Benchmark for TiNi3-type ThPd3 (P63/mmc)

Lattice constant c. Calculations give 9.898 Å with DFT-r2SCAN. Experiment gives 9.826 Å (TiNi3 type) and 9.814 Å (D0_24 (TiNi3 type), X-ray powder diffraction).

Formation energy. Calculations give -0.948 eV/atom with DFT-r2SCAN, -0.939 eV/atom with DFT-PBEsol and -0.949 eV/atom with MACE-MPA-0 (machine-learned potential). Measurements give -344 kJ/mol, or -0.892 eV per atom (formation enthalpy, give or take 0.033, by high-temperature direct synthesis calorimetry) and -344.4 kJ/mol, or -0.8924 eV/atom (formation enthalpy, high-temperature direct synthesis calorimetry).

Lattice constant a. Calculations give 5.877 Å with DFT-r2SCAN. Experiment gives 5.856 Å (TiNi3 type) and 5.858 Å (D0_24 (TiNi3 type), X-ray powder diffraction).